Q: What does DFT-r2SCAN give for Pd₅HgP (P4/mmm)?
A: The volume is 16 A^3/atom.

Q: What does DFT-r2SCAN give for monoclinic ScOF (P2₁/c)?
A: The volume is 11 A^3/atom.
As measured, ScOF (P21/c) has a volume of 11.46 Å³/atom (diffraction).

Task: estimate the DFT-PBE result for Pd₃Tl (I4/mmm).
Answer: volume 17 A^3/atom

Q: What does r2SCAN+rVV10 give for PbMg2SnO6 (R-3)?
A: The volume is 12 A^3/atom.

Task: estimate the r2SCAN+rVV10 result for NbGeSb (P4/nmm) (no spin).
Answer: volume 19 A^3/atom

Task: estimate the r2SCAN+rVV10 result for ThOS (P4/nmm).
Answer: volume 18 A^3/atom
When ThOS (P4/nmm) is measured, the volume is 17.66 Å³/atom (diffraction).

Q: What does DFT-r2SCAN give for Ra₃Pd₈ (R3m)?
A: The volume is 23 A^3/atom.

Task: estimate the r2SCAN+rVV10 result for Na₂Sn(OH)₆ (R3̄).
Answer: volume 9 A^3/atom

Task: estimate the DFT-r2SCAN result for CaPd₆Pb (P4/mmm).
Answer: volume 17 A^3/atom

Q: What does DFT-PBEsol give for SrSi₄O₉ (P6̄c2)?
A: The volume is 12 A^3/atom.

Q: What does DFT-r2SCAN give for LiReAl (P4/nmm)?
A: The volume is 15 A^3/atom.

Task: estimate the DFT-r2SCAN result for YPtP (P6̄m2).
Answer: volume 19 A^3/atom